We ran DD-r2SCANH on Ir substituting for Ge (IrGe) in thortveitite-type Ge2O7Sc2 (C2/m) (1 in every 6 substituted) (remark: doubtful) and found that its computed widest DOS gap near the Fermi level E_F is 3.811 eV.
When Sb substituting for Te in HgGa2Se2Te2 (C2) (1 in 10) is calculated with PBE0, the computed widest DOS gap near the Fermi level E_F is 1.373 eV, the computed energy of the lowest unoccupied state relative to the highest occupied state is 1.373 eV, the total magnetic moment per cell is 1 μ_B and the max. atomic spin moment m_s is 0.332 μ_B.
When chalcopyrite AlCuS2 is calculated with DD-RSH-CAM, the computed widest DOS gap near the Fermi level E_F is 3.950 eV and the computed energy of the lowest unoccupied state relative to the highest occupied state is 3.950 eV. Measurements on it find a band gap of 3.49 eV (chalcopyrite, direct).
When trigonal Pb6S2Se3Te (P-3m1) is calculated with DFT-HSE06, the computed widest DOS gap near the Fermi level E_F is 0.823 eV and the computed energy of the lowest unoccupied state relative to the highest occupied state is 0.823 eV.
We ran r2SCAN+D4 on Na substituting for Mg in rock-salt MgSe (Fm-3m) (1 in 27) and found that its computed widest DOS gap near the Fermi level E_F is 2.582 eV and its computed energy of the lowest unoccupied state relative to the highest occupied state is 0.000 eV. In the lab, undoped MgSe (zinc blende, F-43m) shows a band gap of 4.05 eV (300 K).
We ran DFT-r2SCAN on Se substituting for S (SeS) in orthorhombic AgCNS (Pnnm) (25% Se substitution) and found that its computed widest DOS gap near the Fermi level E_F is 2.566 eV and its computed energy of the lowest unoccupied state relative to the highest occupied state is 2.566 eV. Measurements on AgCNS (C2/c) find a band gap of 3.4 eV (powder, nanostructure, diffuse reflectance).
When Sn substituting for I (SnI) (site 3 of 4) in triclinic BaI4O12Pd (P1) (25% Sn substitution) is calculated with DFT-HSE06 (remark: doubtful), the computed widest DOS gap near the Fermi level E_F is 1.633 eV. In experiments on undoped BaI4O12Pd (P1), the band gap is 1.97 eV (UV-vis diffuse reflectance).
We ran DFT-HSE06 on monoclinic LuNb2O8Y (P2) and found that its computed widest DOS gap near the Fermi level E_F is 4.969 eV and its computed energy of the lowest unoccupied state relative to the highest occupied state is 4.969 eV.
We ran DFT-HSE06 on neutral interstitial Li (Li_i) in orthorhombic LaNaO6Ti2 (Pmn21) (supercell of 40 atoms) and found that its computed widest DOS gap near the Fermi level E_F is 3.645 eV and its computed energy of the lowest unoccupied state relative to the highest occupied state is 0.000 eV.
We ran LAK on triclinic BeCd3Te6Zn2 (P1) and found that its computed widest DOS gap near the Fermi level E_F is 1.780 eV and its computed energy of the lowest unoccupied state relative to the highest occupied state is 1.780 eV.
When C substituting for N (CN) (4-fold site) in monoclinic H3Li2N2Na (Pm) (1 in every 8 substituted) is calculated with DFT-HSE06, the computed widest DOS gap near the Fermi level E_F is 1.711 eV, the computed energy of the lowest unoccupied state relative to the highest occupied state is 1.711 eV, the total magnetic moment per cell is 1 μ_B and the max. atomic spin moment m_s is 0.196 μ_B.
We ran r2SCAN+rVV10 on Ni substituting for Co in CoPO4 (Pnma) (25% Ni) (remark: not the ground state; doubtful) and found that its computed widest DOS gap near the Fermi level E_F is 0.361 eV.
We ran DFT-HSE06 on rhombohedral BiCsLiTl (R3m) and found that its computed widest DOS gap near the Fermi level E_F is 0.687 eV and its computed energy of the lowest unoccupied state relative to the highest occupied state is 0.687 eV.
We ran DFT-HSE06 on tetragonal ordered Sn0.1875Si0.3125Ge0.5 (I-4) and found that its computed widest DOS gap near the Fermi level E_F is 0.949 eV and its computed energy of the lowest unoccupied state relative to the highest occupied state is 0.949 eV.
When In substituting for Pb (InPb) in trigonal Bi2Pb2Se5 (P-3m1) (1 in every 8 substituted) is calculated with rev-vdW-DF2 (remark: doubtful: the moment doesn't fit the electron count, so bands are partly filled on this k-mesh), the computed widest DOS gap near the Fermi level E_F is 0.293 eV and the computed energy of the lowest unoccupied state relative to the highest occupied state is 0.000 eV.
We ran PBEsol0 on Br substituting for F (BrF) in trigonal AgF6KZr (P312) (2.78% Br substitution) and found that its computed widest DOS gap near the Fermi level E_F is 5.545 eV and its computed energy of the lowest unoccupied state relative to the highest occupied state is 5.545 eV.
When Na substituting for K in KAcCl4 (P4/mmm) (12.5% Na) is calculated with MGGAC, the computed widest DOS gap near the Fermi level E_F is 5.537 eV and the computed energy of the lowest unoccupied state relative to the highest occupied state is 5.537 eV.
We ran DSH on lacroixite (AlFNaO4P) and found that its computed widest DOS gap near the Fermi level E_F is 10.45 eV and its computed energy of the lowest unoccupied state relative to the highest occupied state is 10.45 eV.
We ran r2SCAN+D4 on a neutral Zn vacancy (site 2 of 4) in Zn6S5Te (R3) (24-atom cell) (remark: doubtful: a missing or small moment may come from starting with too little spin, or none) and found that its computed widest DOS gap near the Fermi level E_F is 2.190 eV.
We ran AK13 on the neutral Zn vacancy (VZn) (site 2 of 4) in monoclinic Cd2S3Se3Zn4 (Pm) (supercell of 24 atoms) and found that its computed widest DOS gap near the Fermi level E_F is 2.775 eV and its computed energy of the lowest unoccupied state relative to the highest occupied state is 0.000 eV.
When a neutral Zn vacancy (site 1 of 3) in Cd2Zn3SSe4 (R3m) (30-atom cell) is calculated with DFT-HSE06 (remark: doubtful: the moment doesn't fit the electron count, so bands are partly filled on this k-mesh), the computed widest DOS gap near the Fermi level E_F is 1.599 eV, the computed energy of the lowest unoccupied state relative to the highest occupied state is 0.000 eV, the total magnetic moment per cell is 1 μ_B and the max. atomic spin moment m_s is 0.162 μ_B.
We ran DFT-HSE06 on the neutral Ge vacancy (VGe) (site 1 of 2) in rhombohedral Ge2HfO6Ti (R3m) (supercell of 40 atoms) and found that its computed widest DOS gap near the Fermi level E_F is 3.195 eV and its computed energy of the lowest unoccupied state relative to the highest occupied state is 0.000 eV.
When triclinic AsGa5In2P6 (P1) is calculated with DFT-HSE06, the computed widest DOS gap near the Fermi level E_F is 1.832 eV and the computed energy of the lowest unoccupied state relative to the highest occupied state is 1.832 eV.
We ran DFT-HSE06 on Pb substituting for Si (site 2 of 2) in SnSiGe2 (C222) (16.7% Pb) and found that its computed widest DOS gap near the Fermi level E_F is 0.508 eV and its computed energy of the lowest unoccupied state relative to the highest occupied state is 0.508 eV.
When 3R-AgAlO2 is calculated with DFT-HSE06, the computed widest DOS gap near the Fermi level E_F is 2.842 eV and the computed energy of the lowest unoccupied state relative to the highest occupied state is 2.842 eV. Experimentally, AgAlO2 (R-3m) has an optical gap of 3.6 eV (powder, diffuse reflectance).
When a sheet of HSe2Y is calculated with DFT-HSE06, the computed widest DOS gap near the Fermi level E_F is 2.688 eV and the computed energy of the lowest unoccupied state relative to the highest occupied state is 2.688 eV.
When Te substituting for Ta (TeTa) in M'-type GdO4Ta (1 in every 4 substituted) is calculated with DFT-HSE06, the computed widest DOS gap near the Fermi level E_F is 2.194 eV, the computed energy of the lowest unoccupied state relative to the highest occupied state is 1.324 eV, the total magnetic moment per cell is 27 μ_B and the max. atomic spin moment m_s is 6.842 μ_B.
When monoclinic AsCd4Mg4Te15Zn8 (Cm) is calculated with GAM, the computed widest DOS gap near the Fermi level E_F is 1.296 eV and the computed energy of the lowest unoccupied state relative to the highest occupied state is 0.000 eV.
When monoclinic AlGa2Li3O6 (C2/m) is calculated with HSE12s, the computed widest DOS gap near the Fermi level E_F is 6.861 eV and the computed energy of the lowest unoccupied state relative to the highest occupied state is 6.861 eV.
We ran LAK on neutral interstitial H (H_i) in tetragonal Cs2H4Pd (P42/mnm) (supercell of 28 atoms) and found that its computed widest DOS gap near the Fermi level E_F is 1.373 eV and its computed energy of the lowest unoccupied state relative to the highest occupied state is 1.373 eV.
We ran r2SCAN+D3(BJ)-ATM on the neutral O vacancy (VO) (site 3 of 3) in monoclinic InLaO3 (P21/m) (supercell of 30 atoms) and found that its computed widest DOS gap near the Fermi level E_F is 2.095 eV and its computed energy of the lowest unoccupied state relative to the highest occupied state is 2.095 eV.
When Pb substituting for Sr (PbSr) (site 2 of 2) in monoclinic GeS4Sr2 (P21/m) (1 in every 8 substituted) is calculated with DFT-PBEsol, the computed widest DOS gap near the Fermi level E_F is 2.011 eV and the computed energy of the lowest unoccupied state relative to the highest occupied state is 2.011 eV.